First-principles data

CuNa5O4 (space group C2/m)
functional: r2SCAN+D3(BJ)
remark: doubtful
ε_∞ (isotropic average): 3.584
directionally averaged long-wavelength refractive index: 1.893

InKS (space group P21/m)
functional: DFT (PBEsol)
remark: doubtful
ε_∞ (isotropic average): 7.562
directionally averaged long-wavelength refractive index: 2.750

tetragonal germania
functional: r2SCAN+D3(BJ)
ε_∞ (isotropic average): 4.014
directionally averaged long-wavelength refractive index: 2.003
linear birefringence (e-ray index minus o-ray index): 0.080
experiment: electronic permittivity 4.4 (along c), refractive index 2.016 (crystalline, 6-coordinated Ge, at 589 nm, mean over crystal directions if anisotropic); GeO2 (hexagonal, P3121): size of the birefringence 0.04

Br2Cl3IRb2S (space group Fmm2)
functional: DFT (PBEsol)
ε_∞ (isotropic average): 4.763
directionally averaged long-wavelength refractive index: 2.183

Br4CsMgRb (space group I4mm)
functional: DFT (PBEsol)
ε_∞ (isotropic average): 3.026
directionally averaged long-wavelength refractive index: 1.740
linear birefringence (e-ray index minus o-ray index): -0.022

H2IRbS (space group Pmma)
functional: DFT (PBEsol)
ε_∞ (isotropic average): 2.797
directionally averaged long-wavelength refractive index: 1.673

BaHgSe2 (space group Amm2)
functional: DFT (PBEsol)
remark: doubtful
ε_∞ (isotropic average): 8.310
directionally averaged long-wavelength refractive index: 2.883

Na3Ba2CaP2Bi (space group Amm2)
functional: r2SCAN+D4
remark: doubtful
ε_∞ (isotropic average): 8.153
directionally averaged long-wavelength refractive index: 2.855

tetragonal yttrium oxyfluoride, +4.5% shear, axes [110] and [001]
functional: DFT-LDA
ε_∞ (isotropic average): 3.446
directionally averaged long-wavelength refractive index: 1.856
experiment: unstrained YOF (tetragonal, P4/nmm): refractive index 1.728 (at 589 nm, middle principal value)

NaPSSe2 (space group Immm)
functional: DFT (PBEsol)
remark: doubtful
ε_∞ (isotropic average): 6.200
directionally averaged long-wavelength refractive index: 2.490

BaSrScNbO6 (space group Cm), +0.5% biaxial strain in the (001) plane
functional: DFT (PBEsol)
ε_∞ (isotropic average): 5.114
directionally averaged long-wavelength refractive index: 2.261

AlGa3P2Sb2 (space group C2), -3% biaxial strain in the (100) plane, other dimensions held
functional: DFT (PBEsol)
remark: doubtful
ε_∞ (isotropic average): 12.65
directionally averaged long-wavelength refractive index: 3.557

Bi3SbO2Se4 (space group Cm)
functional: r2SCAN+D3(BJ)-ATM
ε_∞ (isotropic average): 11.92
directionally averaged long-wavelength refractive index: 3.453

AuBaCaSb (space group F-43m)
functional: DFT (PBEsol)
remark: doubtful
ε_∞ (isotropic average): 28.46
directionally averaged long-wavelength refractive index: 5.335

baddeleyite-type NOTa
functional: EV93
ε_∞ (isotropic average): 8.255
directionally averaged long-wavelength refractive index: 2.873

NbO5V (space group Ama2), +1.2% isotropic strain within the (001) plane
functional: r2SCAN meta-GGA
ε_∞ (isotropic average): 3.408
directionally averaged long-wavelength refractive index: 1.846

Mg2CdSe3 (space group Cmc21)
functional: r2SCAN meta-GGA
ε_∞ (isotropic average): 4.797
directionally averaged long-wavelength refractive index: 2.190

LaHfNO2 (space group I212121)
functional: r2SCAN meta-GGA
ε_∞ (isotropic average): 5.814
directionally averaged long-wavelength refractive index: 2.411

Al4As2PSb (space group R3m)
functional: DFT (PBEsol)
remark: doubtful
ε_∞ (isotropic average): 9.944
directionally averaged long-wavelength refractive index: 3.153

Al3GaN5Y (space group Imm2), ε_biax = +1.5% in the (100) plane, all other strains zero
functional: r2SCAN+D3(BJ)
ε_∞ (isotropic average): 5.219
directionally averaged long-wavelength refractive index: 2.285

F6SbTl (space group R-3)
functional: DFT (PBEsol)
ε_∞ (isotropic average): 2.049
directionally averaged long-wavelength refractive index: 1.431
linear birefringence (e-ray index minus o-ray index): 0.008

RhSc2AlS6 (space group R-3)
functional: DFT (PBEsol)
remark: doubtful
ε_∞ (isotropic average): 13.29
directionally averaged long-wavelength refractive index: 3.646

BeSe3Te2Zn4 (space group Imm2), ε_[010] = -1%, uniaxial
functional: DFT (PBEsol)
remark: doubtful
ε_∞ (isotropic average): 7.863
directionally averaged long-wavelength refractive index: 2.804

Al2Ga3N5 (space group Imm2)
functional: r2SCAN meta-GGA
ε_∞ (isotropic average): 4.924
directionally averaged long-wavelength refractive index: 2.219